Relaxed structures from a DFT study of Te on As's site in InAs (F-43m)

They can include metastable forms and reference structures, such as a clean host or a free molecule. Learned potentials proposed many of the starting structures, and made any amorphous part.

A periodic cell (As26In27Te, charge +1), relaxed in r2SCAN+rVV10:
54
Lattice="9.1235 0 -9.1235 0 9.1235 -9.1235 9.1235 9.1235 0" pbc="T T T"
Te 10.643 10.635 -16.728
As 13.712 13.708 -16.692
As 16.708 16.703 -16.705
As 10.625 7.582 -13.667
As 7.589 10.626 -13.672
As 13.716 10.676 -13.656
As 10.684 13.709 -13.664
As 16.729 13.696 -13.684
As 13.694 16.737 -13.678
In 6.086 6.09 -12.163
In 9.132 9.134 -12.148
In 12.166 12.164 -12.133
As 10.611 4.582 -10.67
As 4.573 10.626 -10.661
As 16.704 10.669 -10.669
As 10.665 16.702 -10.665
As 7.596 7.612 -10.649
As 13.684 7.597 -10.646
As 10.644 10.642 -10.634
As 7.6 13.683 -10.649
As 13.688 13.697 -10.642
In 9.126 6.115 -9.124
In 6.094 9.136 -9.116
In 12.169 9.121 -9.128
In 9.117 12.168 -9.131
In 15.182 12.159 -9.119
In 12.154 15.189 -9.108
As 7.581 4.582 -7.64
As 4.576 7.583 -7.621
As 10.646 7.611 -7.607
As 7.613 10.64 -7.606
As 13.671 10.642 -7.606
As 10.642 13.663 -7.606
In 3.048 3.047 -6.075
In 6.085 6.082 -6.081
In 12.171 6.12 -6.082
In 9.121 9.118 -6.083
In 15.191 9.139 -6.092
In 6.116 12.163 -6.085
In 9.141 15.189 -6.093
In 9.003 3.189 -5.955
In 3.175 9.012 -5.944
As 4.567 4.558 -4.563
As 7.605 7.596 -4.566
As 10.641 10.64 -4.58
In 12.155 9.138 -3.058
In 9.131 12.159 -3.068
In 6.084 3.043 -3.04
In 3.051 6.08 -3.044
In 9.12 6.081 -3.042
In 6.088 9.108 -3.04
In 3.167 3.189 -0.121
In 8.997 9.002 -0.128
In 6.086 6.084 -0.007

A periodic cell (As26In27Te, charge -1), relaxed in r2SCAN+rVV10:
54
Lattice="9.1235 0 -9.1235 0 9.1235 -9.1235 9.1235 9.1235 0" pbc="T T T"
Te 10.65 10.636 -16.72
As 13.712 13.711 -16.687
As 16.718 16.709 -16.702
As 10.632 7.582 -13.66
As 7.597 10.633 -13.667
As 13.716 10.677 -13.657
As 10.687 13.711 -13.659
As 16.735 13.711 -13.68
As 13.7 16.752 -13.675
In 6.089 6.104 -12.161
In 6.091 12.168 -12.153
In 9.127 15.204 -12.152
In 9.144 9.142 -12.146
In 12.176 12.171 -12.127
As 10.614 4.587 -10.659
As 16.71 10.679 -10.661
As 10.672 16.707 -10.653
As 7.604 7.624 -10.643
As 13.692 7.597 -10.633
As 4.578 10.631 -10.648
As 10.655 10.645 -10.627
As 7.612 13.676 -10.634
As 13.696 13.71 -10.638
In 3.036 6.071 -9.102
In 9.129 6.128 -9.116
In 6.103 9.142 -9.102
In 12.181 9.13 -9.117
In 9.134 12.169 -9.115
In 15.183 12.171 -9.119
In 6.094 15.206 -9.122
As 7.587 4.588 -7.629
As 4.589 7.581 -7.612
As 10.651 7.621 -7.596
As 7.622 10.646 -7.593
As 13.685 10.651 -7.595
As 10.657 13.669 -7.591
In 6.081 0.017 -6.091
In 3.056 3.045 -6.065
In 0.022 6.073 -6.092
In 6.092 6.083 -6.063
In 12.176 6.129 -6.074
In 9.13 9.13 -6.067
In 6.122 12.172 -6.076
In 9.01 3.195 -5.952
In 3.191 8.999 -5.933
As 7.615 7.597 -4.553
As 10.652 10.649 -4.56
As 4.572 4.557 -4.549
In 9.125 12.171 -3.066
In 3.036 0.014 -3.045
In 3.055 6.083 -3.03
In 6.09 9.119 -3.033
In 3.169 3.195 -0.114
In 8.988 9.001 -0.142

A periodic cell (As63In64Te, charge +1), relaxed in r2SCAN+rVV10:
128
Lattice="-12.1647 0 12.1647 0 12.1647 12.1647 -12.1647 12.1647 0" pbc="T T T"
In -6.089 3.05 3.047
In -9.118 6.077 3.048
In -3.057 6.101 3.045
In -6.069 9.112 3.047
In -0.132 3.185 3.176
In -8.988 12.039 3.18
As -4.561 4.566 4.563
As -7.602 7.605 4.564
As -10.664 10.624 4.587
As -13.708 13.67 4.585
In -9.119 3.049 6.076
In -3.056 3.048 6.097
In -6.083 6.084 6.083
In -0.003 6.101 6.099
In -15.205 9.128 6.082
In -9.12 9.112 6.098
In -3.043 9.123 6.084
In -12.157 12.177 6.105
In -6.066 12.162 6.1
In -9.128 15.206 6.11
As -7.603 4.565 7.604
As -10.653 7.607 7.603
As -4.562 7.603 7.603
As -13.686 10.649 7.603
As -7.601 10.644 7.604
As -16.727 13.681 7.603
As -10.643 13.689 7.622
As -13.686 16.73 7.602
In -6.069 3.048 9.11
In -15.207 6.088 9.123
In -9.121 6.101 9.108
In -3.042 6.084 9.123
In -18.249 9.128 9.126
In -12.166 9.132 9.125
In -6.081 9.123 9.123
In -0.005 9.112 9.11
In -15.204 12.168 9.127
In -9.117 12.162 9.13
In -3.056 12.162 9.109
In -12.171 15.214 9.131
In -6.085 15.209 9.128
In -9.123 18.249 9.13
As -10.668 4.591 10.619
As -13.689 7.61 10.642
As -7.601 7.604 10.643
As -16.729 10.649 10.646
As -10.644 10.647 10.645
As -4.561 10.644 10.643
As -19.747 13.67 10.622
As -13.685 13.687 10.645
As -7.603 13.689 10.644
As -16.728 16.73 10.644
As -10.643 16.729 10.645
As -13.687 19.77 10.643
In -8.991 3.185 12.034
In -0.137 12.034 12.029
In -12.161 6.113 12.17
In -6.066 6.102 12.163
In -15.206 9.132 12.165
In -9.118 9.132 12.159
In -3.055 9.112 12.161
In -18.228 12.177 12.174
In -12.164 12.168 12.166
In -6.089 12.161 12.158
In -15.201 15.214 12.16
In -9.125 15.207 12.166
In -3.066 15.204 12.171
In -12.171 18.242 12.16
In -6.087 18.248 12.165
In -9.133 21.27 12.175
As -13.711 4.591 13.663
As -16.728 7.607 13.677
As -10.644 7.624 13.686
As -19.745 10.624 13.667
As -13.686 10.647 13.686
As -7.603 10.647 13.686
Te -22.812 13.687 13.685
As -16.71 13.688 13.688
As -10.644 13.687 13.686
As -4.58 13.688 13.684
As -13.686 16.728 13.688
As -7.603 16.728 13.684
As -19.741 16.757 13.71
As -16.725 19.772 13.695
As -10.645 19.751 13.687
As -13.71 22.788 13.707
In -9.127 6.114 15.203
In -12.171 9.132 15.213
In -6.083 9.133 15.207
In -15.201 12.161 15.213
In -9.125 12.168 15.206
In -3.063 12.177 15.199
In -18.222 15.205 15.203
In -12.164 15.206 15.206
In -15.201 18.248 15.208
In -12.156 21.27 15.199
As -13.687 7.604 16.729
As -16.727 10.644 16.729
As -10.644 10.647 16.727
As -13.686 13.688 16.727
As -7.604 13.687 16.727
As -16.724 16.733 16.731
As -10.646 16.728 16.727
As -19.764 19.776 16.731
As -13.685 19.772 16.727
As -16.725 22.813 16.727
As -19.739 13.712 16.756
As -22.784 16.758 16.754
In -9.124 9.132 18.247
In -12.173 12.161 18.241
In -6.086 12.167 18.245
In -15.203 15.209 18.246
In -12.166 18.248 18.244
In -18.245 18.254 18.25
As -10.647 13.688 19.749
As -13.688 10.644 19.768
As -16.726 13.696 19.769
As -19.764 16.733 19.771
As -13.688 16.733 19.767
As -22.8 19.772 19.77
As -16.726 19.775 19.769
As -19.768 22.813 19.769
In -9.133 12.177 21.267
In -12.16 15.204 21.264
As -13.711 13.711 22.784
As -16.728 16.732 22.807
As -19.769 19.772 22.811
As -22.788 22.787 22.785

A periodic cell (As26In27Te, charge +1), relaxed in HSE06:
54
Lattice="9.1235 0 -9.1235 0 9.1235 -9.1235 9.1235 9.1235 0" pbc="T T T"
Te 10.643 10.635 -16.728
As 13.712 13.708 -16.692
As 16.708 16.703 -16.705
As 10.625 7.582 -13.667
As 7.589 10.626 -13.672
As 13.716 10.676 -13.656
As 10.684 13.709 -13.664
As 16.729 13.696 -13.684
As 13.694 16.737 -13.678
In 6.086 6.09 -12.163
In 9.132 9.134 -12.148
In 12.166 12.164 -12.133
As 10.611 4.582 -10.67
As 4.573 10.626 -10.661
As 16.704 10.669 -10.669
As 10.665 16.702 -10.665
As 7.596 7.612 -10.649
As 13.684 7.597 -10.646
As 10.644 10.642 -10.634
As 7.6 13.683 -10.649
As 13.688 13.697 -10.642
In 9.126 6.115 -9.124
In 6.094 9.136 -9.116
In 12.169 9.121 -9.128
In 9.117 12.168 -9.131
In 15.182 12.159 -9.119
In 12.154 15.189 -9.108
As 7.581 4.582 -7.64
As 4.576 7.583 -7.621
As 10.646 7.611 -7.607
As 7.613 10.64 -7.606
As 13.671 10.642 -7.606
As 10.642 13.663 -7.606
In 3.048 3.047 -6.075
In 6.085 6.082 -6.081
In 12.171 6.12 -6.082
In 9.121 9.118 -6.083
In 15.191 9.139 -6.092
In 6.116 12.163 -6.085
In 9.141 15.189 -6.093
In 9.003 3.189 -5.955
In 3.175 9.012 -5.944
As 4.567 4.558 -4.563
As 7.605 7.596 -4.566
As 10.641 10.64 -4.58
In 12.155 9.138 -3.058
In 9.131 12.159 -3.068
In 6.084 3.043 -3.04
In 3.051 6.08 -3.044
In 9.12 6.081 -3.042
In 6.088 9.108 -3.04
In 3.167 3.189 -0.121
In 8.997 9.002 -0.128
In 6.086 6.084 -0.007

A periodic cell (As26In27Te, net moment 1 μB), relaxed in HSE06 with forces of up to 0.11 eV/Å left:
54
Lattice="9.1235 0 -9.1235 0 9.1235 -9.1235 9.1235 9.1235 0" pbc="T T T"
Te 10.643 10.635 -16.728
As 13.712 13.708 -16.692
As 16.708 16.703 -16.705
As 10.625 7.582 -13.667
As 7.589 10.626 -13.672
As 13.716 10.676 -13.656
As 10.684 13.709 -13.664
As 16.729 13.696 -13.684
As 13.694 16.737 -13.678
In 6.086 6.09 -12.163
In 9.132 9.134 -12.148
In 12.166 12.164 -12.133
As 10.611 4.582 -10.67
As 4.573 10.626 -10.661
As 16.704 10.669 -10.669
As 10.665 16.702 -10.665
As 7.596 7.612 -10.649
As 13.684 7.597 -10.646
As 10.644 10.642 -10.634
As 7.6 13.683 -10.649
As 13.688 13.697 -10.642
In 9.126 6.115 -9.124
In 6.094 9.136 -9.116
In 12.169 9.121 -9.128
In 9.117 12.168 -9.131
In 15.182 12.159 -9.119
In 12.154 15.189 -9.108
As 7.581 4.582 -7.64
As 4.576 7.583 -7.621
As 10.646 7.611 -7.607
As 7.613 10.64 -7.606
As 13.671 10.642 -7.606
As 10.642 13.663 -7.606
In 3.048 3.047 -6.075
In 6.085 6.082 -6.081
In 12.171 6.12 -6.082
In 9.121 9.118 -6.083
In 15.191 9.139 -6.092
In 6.116 12.163 -6.085
In 9.141 15.189 -6.093
In 9.003 3.189 -5.955
In 3.175 9.012 -5.944
As 4.567 4.558 -4.563
As 7.605 7.596 -4.566
As 10.641 10.64 -4.58
In 12.155 9.138 -3.058
In 9.131 12.159 -3.068
In 6.084 3.043 -3.04
In 3.051 6.08 -3.044
In 9.12 6.081 -3.042
In 6.088 9.108 -3.04
In 3.167 3.189 -0.121
In 8.997 9.002 -0.128
In 6.086 6.084 -0.007

A periodic cell (As26In27Te, charge +1), relaxed in DD-RSH-CAM:
54
Lattice="9.1235 0 -9.1235 0 9.1235 -9.1235 9.1235 9.1235 0" pbc="T T T"
Te 10.643 10.635 -16.728
As 13.712 13.708 -16.692
As 16.708 16.703 -16.705
As 10.625 7.582 -13.667
As 7.589 10.626 -13.672
As 13.716 10.676 -13.656
As 10.684 13.709 -13.664
As 16.729 13.696 -13.684
As 13.694 16.737 -13.678
In 6.086 6.09 -12.163
In 9.132 9.134 -12.148
In 12.166 12.164 -12.133
As 10.611 4.582 -10.67
As 4.573 10.626 -10.661
As 16.704 10.669 -10.669
As 10.665 16.702 -10.665
As 7.596 7.612 -10.649
As 13.684 7.597 -10.646
As 10.644 10.642 -10.634
As 7.6 13.683 -10.649
As 13.688 13.697 -10.642
In 9.126 6.115 -9.124
In 6.094 9.136 -9.116
In 12.169 9.121 -9.128
In 9.117 12.168 -9.131
In 15.182 12.159 -9.119
In 12.154 15.189 -9.108
As 7.581 4.582 -7.64
As 4.576 7.583 -7.621
As 10.646 7.611 -7.607
As 7.613 10.64 -7.606
As 13.671 10.642 -7.606
As 10.642 13.663 -7.606
In 3.048 3.047 -6.075
In 6.085 6.082 -6.081
In 12.171 6.12 -6.082
In 9.121 9.118 -6.083
In 15.191 9.139 -6.092
In 6.116 12.163 -6.085
In 9.141 15.189 -6.093
In 9.003 3.189 -5.955
In 3.175 9.012 -5.944
As 4.567 4.558 -4.563
As 7.605 7.596 -4.566
As 10.641 10.64 -4.58
In 12.155 9.138 -3.058
In 9.131 12.159 -3.068
In 6.084 3.043 -3.04
In 3.051 6.08 -3.044
In 9.12 6.081 -3.042
In 6.088 9.108 -3.04
In 3.167 3.189 -0.121
In 8.997 9.002 -0.128
In 6.086 6.084 -0.007

A periodic cell (As26In27Te, net moment 1 μB), relaxed in DD-RSH-CAM with forces of up to 0.10 eV/Å left:
54
Lattice="9.1235 0 -9.1235 0 9.1235 -9.1235 9.1235 9.1235 0" pbc="T T T"
Te 10.643 10.635 -16.728
As 13.712 13.708 -16.692
As 16.708 16.703 -16.705
As 10.625 7.582 -13.667
As 7.589 10.626 -13.672
As 13.716 10.676 -13.656
As 10.684 13.709 -13.664
As 16.729 13.696 -13.684
As 13.694 16.737 -13.678
In 6.086 6.09 -12.163
In 9.132 9.134 -12.148
In 12.166 12.164 -12.133
As 10.611 4.582 -10.67
As 4.573 10.626 -10.661
As 16.704 10.669 -10.669
As 10.665 16.702 -10.665
As 7.596 7.612 -10.649
As 13.684 7.597 -10.646
As 10.644 10.642 -10.634
As 7.6 13.683 -10.649
As 13.688 13.697 -10.642
In 9.126 6.115 -9.124
In 6.094 9.136 -9.116
In 12.169 9.121 -9.128
In 9.117 12.168 -9.131
In 15.182 12.159 -9.119
In 12.154 15.189 -9.108
As 7.581 4.582 -7.64
As 4.576 7.583 -7.621
As 10.646 7.611 -7.607
As 7.613 10.64 -7.606
As 13.671 10.642 -7.606
As 10.642 13.663 -7.606
In 3.048 3.047 -6.075
In 6.085 6.082 -6.081
In 12.171 6.12 -6.082
In 9.121 9.118 -6.083
In 15.191 9.139 -6.092
In 6.116 12.163 -6.085
In 9.141 15.189 -6.093
In 9.003 3.189 -5.955
In 3.175 9.012 -5.944
As 4.567 4.558 -4.563
As 7.605 7.596 -4.566
As 10.641 10.64 -4.58
In 12.155 9.138 -3.058
In 9.131 12.159 -3.068
In 6.084 3.043 -3.04
In 3.051 6.08 -3.044
In 9.12 6.081 -3.042
In 6.088 9.108 -3.04
In 3.167 3.189 -0.121
In 8.997 9.002 -0.128
In 6.086 6.084 -0.007
